Computed values

## Ge2O6Pd (space group P-31m)
DFT-r2SCAN results
volumetric mass density: 6.64 g/cm^3
energy relative to the most stable decomposition products: 97 meV/atom
E_coh per atom: 4.48 eV/atom

## cubic perovskite NbO3Sr (space group Pm-3m)
DFT-r2SCAN results
volume per atom: 13.2 Å³/atom
experiment: NbO3Sr (Pnma): volume = 13.07 Å³/atom (diffraction)

## Fe8OsAl6Si9 (space group P-1)
DFT-r2SCAN results
modulus of rigidity: 123 GPa
E: 297 GPa

## NaCuCo2O4 (sodium copper cobalt oxide) (space group P-3m1), temperature: 300
Boltzmann equation in PET-MAD, on a structure that the potential relaxed and DFT didn't results
average κ_L at room temperature (MLIP, BTE): 48.91 W m⁻¹ K⁻¹
phonon thermal conductivity in the direction of highest conductivity at room temperature from Boltzmann transport calculations with an ML potential: 65.16 W m⁻¹ K⁻¹
smallest principal value of the MLIP-based BTE lattice thermal conductivity tensor at room temperature: 16.42 W m⁻¹ K⁻¹
max-to-min anisotropy ratio of the phonon thermal conductivity at room temperature from BTE calculations with a machine-learned force field: 3.97
average lattice thermal conductivity without isotope scattering at room temperature from the Boltzmann transport equation with a machine-learned interatomic potential: 49.93 W m⁻¹ K⁻¹
average fractional linewidth Γ/ω at room temperature from the phonon BTE with an ML potential: 0.60 %

## LiBe2AlS4 (lithium beryllium aluminum sulfide) (space group I-42m)
DFT-r2SCAN results
volumetric mass density: 2.23 g/cm^3
E_coh per atom: 4.36 eV/atom

## Zn-In compound Zn3In (space group P63/mmc)
r2SCAN+rVV10 results
net magnetic moment μ: 0.00 μ_B/atom

## S2Sb2Te (space group Pnma)
r2SCAN+D4 results
volumetric mass density: 5.19 g/cm^3

## Ba14CoHf12O42Ta(0001) surface (space group P3m1), spin polarization neglected
r2SCAN+rVV10 results
surface energy: 2.41 J/m2

## tetragonal Cu2S, temperature: 600, carriers: holes, doping: 19
r2SCAN's bands with HSE06's correction to the gap (with spin-orbit coupling) results
calculated band gap with SOC: 1.45 eV
experiment: Cu2S (chalcocite, P21/c): band gap = 1.2 eV (direct)

## Ba4Ga2H2Li2P4S2Sr (space group Imm2)
r2SCAN with the gap of HSE06, with independent particles results
extinction coefficient κ of the film at a wavelength of 248 nm: 1.78
index of refraction of the film at 248 nm: 2.75

## ordered Rb1.5K0.5BaCu (space group P-3m1)
DFT-r2SCAN results
volume per atom: 58.3 Å³/atom

## GeSbTe4Y (space group P21/m)
DFT-HSE06 results
calculated E_g^dir: 0.99 eV

## Tl5TiF9 (space group Pmc21)
DD-r2SCANH with spin-orbit coupling results
E_g^dir − E_g (DD-r2SCANH): 0.04 eV

## CaIn3F8 (calcium indium fluoride) (space group Pm-3m)
r2SCAN+rVV10 results
unscreened plasma frequency along a: 2.52 eV
b-axis plasma frequency: 2.52 eV
plasma energy along the c direction: 2.52 eV
highest Drude plasma frequency along any direction: 2.52 eV

## AuO4P(111) surface (space group C2/c)
DFT-r2SCAN results
surface energy: 0.93 J/m2

## Au2BaLa2Sb4Zn (space group I-42d)
r2SCAN+rVV10 results
volumetric mass density: 8.37 g/cm^3
energy relative to the most stable decomposition products: 75 meV/atom
E_coh per atom: 4.06 eV/atom

## Be2Si3CN4 (space group Cmc21)
DFT-HSE06 results
calculated band gap: 4.36 eV

## Na3Ag2GaS4 (sodium silver gallium sulfide) (space group P21/c), temperature: 300
Boltzmann equation in PET-MAD, on a structure that the potential relaxed and DFT didn't results
proportion of lattice thermal conductivity due to interband phonon tunnelling at room temperature (Boltzmann transport, machine-learned interatomic potential): 50.95 %
proportion of heat-carrying phonon scattering due to 4-phonon interactions at room temperature (Peierls-Boltzmann equation, machine-learning force field): 16.0 %
phonon mean free path at which the normalized cumulative κ_L reaches 0.5 (BTE with an MLFF, T = 300 K): 6.3 nm
κ_ph(300 K) along a from Boltzmann transport with a machine-learned force field: 0.41 W m⁻¹ K⁻¹
bb component of the lattice thermal conductivity tensor at room temperature (BTE with MLIP force constants): 0.57 W m⁻¹ K⁻¹
phonon thermal conductivity along the c axis at room temperature from the BTE with an ML potential: 0.38 W m⁻¹ K⁻¹

## CaGaTiN3 (calcium gallium titanium nitride) (space group Cc)
DFT-r2SCAN results
volume per atom: 13.5 Å³/atom

## chalcopyrite BeGeP2
DFT-r2SCAN results
net magnetic moment μ: 0.00 μ_B/atom

## Li2IrAs (space group F-43m), (210) surface
DFT-r2SCAN results
surface energy: 0.66 J/m2

## KSr2Ta3O9 (potassium strontium tantalum oxide) (space group P-3m1)
DFT-r2SCAN results
formation energy from the elements: -3.11 eV/atom

## Ta-V-Tc compound TaVTc2 (space group Fm-3m), (221) surface plane
DFT-r2SCAN results
surface energy: 3.37 J/m2

## chalcopyrite As2BeGe
DFT-r2SCAN results
formation energy from the elements: -0.24 eV/atom